formula & symmetry & functional & remark & static ε$_{r}$ & experiment \\
\hline
tetragonal hafnium germanate & I4$_{1}$/a & HSE06 & - & 16 & - \\
monoclinic Bi$_{2}$BaO$_{4}$ & C2/m & r²SCAN+rVV10 & - & 19 & - \\
triclinic ZrHf$_{3}$O$_{8}$ & P$\bar{1}$ & r²SCAN & - & 18 & - \\
BaHgO2 & R-3m & r²SCAN & - & 8 & - \\
monoclinic samarium orthoniobate & C2/c & r²SCAN & - & 20 & static permittivity 18.8 (ceramic, microwave frequency (GHz)) \\
monoclinic Fe$_{4}$SmLa$_{3}$O$_{12}$ & Pm & r²SCAN+U, with HSE06's ε∞ & - & 29 & - \\
tetragonal hafnium(IV) silicate & I4$_{1}$/amd & HSE06 & - & 11 & static permittivity 9.71 (powder, LCR meter at 1 MHz) \\
GeSiO4 & P3121 & r²SCAN & - & 5 & - \\
orthorhombic Nd$_{2}$BaO$_{4}$ & Pnma & r²SCAN & - & 23 & - \\
trigonal HfNdSbO$_{6}$ & P312 & r²SCAN & - & 16 & - \\
orthorhombic tritantalum pentanitride & Cmcm & r²SCAN & - & 42 & - \\
delafossite ScAgO$_{2}$ & - & HSE06 & - & 11 & - \\
trigonal zirconium tungstate & P$\bar{3}$m1 & r²SCAN+rVV10 & relaxed again to a c axis 7% shorter than its try's & 10 & - \\
corundum-type Nb$_{2}$Mg$_{4}$O$_{9}$ & - & r²SCAN & - & 13 & static permittivity 12.4 (powder, microwave dielectric measurement) \\
tetragonal Zn$_{2}$HgMgSe$_{4}$ & I$\bar{4}$2m & r²SCAN+rVV10 & - & 11 & - \\
γ-tellurium(IV) oxide & P2$_{1}$2$_{1}$2$_{1}$ & HSE06 & - & 14 & TeO2 (P41212): static permittivity 23.4 (single crystal, 298 K) \\
hexagonal Ba$_{3}$AsP$_{2}$ & P$\bar{6}$2m & r²SCAN+rVV10 & - & 14 & - \\
monoclinic arsenious oxide & P2$_{1}$ & r²SCAN+D4 & - & 7 & As2O3 (senarmontite type, Fd-3m): static permittivity 3.3 \\